Formula; Space group; Functional; Volume [Å³/atom]; lab value
beryllium molybdate; I-4, no. 82; r²SCAN; 19.1; -
caesium copper trichloride; R-3, no. 148; r2SCAN+rVV10; 38.9; CsCuCl3 (P6122): volume = 26.94 Å³/atom (diffraction)
chromium cobalt boride Cr2CoB2; Immm, no. 71; r²SCAN; 8.8; -
lithium titanium oxide Li3Ti3O7; R3, no. 146; r²SCAN; 9.5; -
potassium lead actinium oxide KPb2AcO6; Pmn2_1, no. 31; r²SCAN; 15.3; -
cesium vanadium trioxide; Pbcm, no. 57; PBE; 22.7; volume = 19.11 Å³/atom (diffraction)
potassium molybdenum fluoride KMoF4; Fdd2, no. 43; r²SCAN; 14.9; -
KOH·H2O; Cmc2_1, no. 36; r2SCAN+rVV10; 10.2; -
yttrium sesquibromide; C2/m, no. 12; r2SCAN+rVV10; 29.5; -
intermetallic Mg2Pt; I4/mcm, no. 140; PBE; 19.2; -
magnesium diarsenate; Cm, no. 8; r2SCAN+rVV10; 11.9; Mg2As2O7 (C2/m): volume = 11.77 Å³/atom (diffraction)
intermetallic Ni2FeAl; I4/mmm, no. 139; r²SCAN; 11.6; -
intermetallic CoRh2Zn; P4/mmm, no. 123; r²SCAN; 13.2; -
RbOH·2H2O; Pmc2_1, no. 26; r2SCAN+rVV10; 10.4; -
titanium niobium ruthenium arsenide TiNb2Ru3As3; Imm2, no. 44; r²SCAN; 17.2; -
LiCr2F6; C2/c; r²SCAN; 11.0; -